First-principles data

crystal; space group; case; method; result; experimental value
Co5Cu3; P-6m2; biaxial ε_∥ = +2.4%, (0001) plane; EAM (force field); atomic volume 11.8 A^3/atom; -
WC-type niobium nitride; -; -; AM05; atomic volume 10.8 A^3/atom; volume 10.44 Å³/atom (diffraction)
MnPtO3; R-3; -; PBE+U; heat of formation -1.41 eV/atom; -
α-tin monoxide; P4/nmm; +2.4% biaxial strain in (001), no Poisson relaxation; PBE+D3(BJ); "ΔE vs. the undeformed cell 9.683 meV per atom; half-trace of the in-plane stress tensor (compression negative) 3.833 GPa"; -